Calculations on the barium silver gold antimonide Ba$_{4}$AgAu$_{3}$Sb$_{4}$ in C2 with PET-MAD-S 1.6 (machine-learned potential) yield a bulk modulus of 47 GPa. With MS1, we obtain for MoRu$_{2}$Ni intermetallic in P$\bar{6}$m2 (pressure: 6 GPa) a V/N of 13.1 Å³ per atom. With DFT (r2SCAN), we obtain for Rb$_{5}$ClI$_{4}$ in Immm a V/N of 47.7 Å³ per atom. With DFT (r2SCAN), we obtain for the scandium gallium nitride ScGa$_{2}$N$_{3}$ in Imm2 (keeping the ScIn$_{2}$N$_{3}$ lattice) (remark: without LO-TO splitting) a maximum zone-center phonon frequency (no LO-TO splitting) of 495 cm^-1. Calculations on AsPO2F2 in P1 with SevenNet-0+D3(BJ) (machine-learned potential) (remark: doubtful: the cell and its end members may not have kept one structure) yield a formation energy referenced to the Cc phases of AsOF and POF of -7.222 meV/atom. Calculations on RuNb$_{5}$CN$_{5}$ in P3m1 with r2SCAN-L yield a density of states within about 0.4 eV of the Fermi energy of 0.553 states/eV per atom. With DFT-PBEsol, we obtain for Ge$_{2}$N$_{2}$O in Cmc2$_{1}$ a V/N of 13.9 Å³ per atom. In experiments on it, the volume is 13.68 Å³/atom (diffraction). With optB88-vdW, we obtain for AlGa$_{2}$P$_{2}$As in Cm (uniaxial strain ∥ [100]: +1.6%) a calculated minimum vertical band gap of 1.174 eV. Calculations on TiSi3C4 in R3m with GFN1-xTB (tight binding) (remark: without LO-TO splitting) yield a maximum zone-center phonon frequency (no LO-TO splitting) of 791 cm^-1. With HISS, we obtain for Sn2PbGeSe2Te2 in Pm a calculated energy gap of 0.65 eV. With PET-OMat-S (machine-learned potential), we obtain for the rhodium platinum arsenide RhPtAs in F$\bar{4}$3m a softest optical mode frequency at q = 0 (negative if unstable) of 153.5 cm^-1. With DFT (r2SCAN), we obtain for RuIr in P4/nmm a product of resistivity and electron mean free path in the ab plane of 3.953 10⁻¹⁶ Ω m² and a ρλ along the c-axis of 4.948 10⁻¹⁶ Ω m².